DFT results

According to DFT (PBE), LaHg₂ (P6/mmm, No. 191) has a volume of 27.1 Å³ per atom. As measured, it has a volume of 25.83 Å³/atom (diffraction).
According to SevenNet-0 (machine-learned potential), Cu₂InAlO₄ (C2/m, No. 12) has a volume of 12.3 Å³ per atom.